Calculated properties

Compound	Space group	Case	measured	Theory	Remark	Result
Au2AgIn2	Pmmn, No. 59	-	-	PET-OMat-S (machine-learned potential)	-	enthalpy of formation -0.17 eV/atom
ZrTiZnGa	I-4m2, No. 119	-	-	r2SCAN+D3(BJ)-ATM	-	mean atomic volume 16.7 Å³ per atom
TbTaO4	C2/c	(010) surface, 5.5 Å film	-	DFT-HSE06	-	net magnetic moment μ 1.00 μB/atom
BaSnNb2O8	C2/m, No. 12	(1 0 0) slab, 9.0 Å slab	-	DFT-HSE06	-	surface formation energy 1.68 J/m2
SrTa3O6	R3m	W substituting for Ta, 1 in 15	-	DFT-r2SCAN	-	electronic DOS in a window of about ±0.4 eV centered on the Fermi energy 0.368 states/eV per atom
YMnVSi2	I-4m2, No. 119	-	-	DFT-PBEsol	doubtful	electronic DOS in a window of about ±0.4 eV centered on the Fermi energy 0.747 states/eV per atom; spin polarisation in the vicinity of the Fermi level 4.27 %; largest local magnetic moment (spin contribution) 1.529 μ_B
hexagonal NiSe	P63/mmc	-	volume 15.51 Å³/atom (diffraction)	SevenNet-l3i5 (machine-learned potential)	-	mean atomic volume 15.4 Å³ per atom
FrRb4H5	Immm, No. 71	(1 0 0) slab, 8.5 Å slab	-	DFT-PBEsol	-	IP 3.06 eV
Mg5VO6	C2/m	-	-	DFT-HSE06	-	net magnetic moment μ 0.25 μB/atom
GaAl5P4As2	Cm, No. 8	-	-	HSE06@PBE	-	calculated width of the largest electronic gap close to E_F 2.387 eV; calculated energy of the lowest unoccupied state relative to the highest occupied state 2.387 eV
1T-VS2	-	Cd_V, site fraction 1/9	-	r2SCAN+D3(BJ)	-	a 3.314 Å; c lattice constant 5.622 Å; average nearest-neighbor distance at the 6-coordinate dopant site 2.550 Å; volumetric strain based on volume per atom 2.774 %
Sr2Pt5Ag5	Pmmm, No. 47	Au_Pt (next to 5 Ag and 3 Pt), site fraction 1/10	-	mBEEF	-	electronic DOS in a window of about ±0.4 eV centered on the Fermi energy 0.346 states/eV per atom